formula; space group; case; functional; result; observed
Hf2CN4; P-3m1, no. 164; -; LDA; formation energy -1.39 eV/atom; -
Zr3ScIn2Al2; I4mm, no. 107; -; PET-MAD-S 1.6 (machine-learned potential); formation energy -0.48 eV/atom; -
HgGa4P4Se; R3m; -0.75% biaxial strain in the (0001) plane; HSE06; "lattice parameter a 3.886 angstrom; c-axis lattice parameter 49.46 angstrom; calculated density 5.255 g/cm^3; ⟨d_NN⟩ 2.383 angstrom; minimum first-shell distance around Hg 2.438 angstrom; longest center-to-vertex distance in the Hg coordination polyhedron 2.660 angstrom"; -
RbSrCO3F; P-6m2; +1% biaxial strain in the (10-10) plane; r2SCAN+D3(BJ)-ATM; V/N 16.7 A^3/atom; unstrained RbSrCO3F (P-6m2): volume = 16.65 Å³/atom (293 K, diffraction)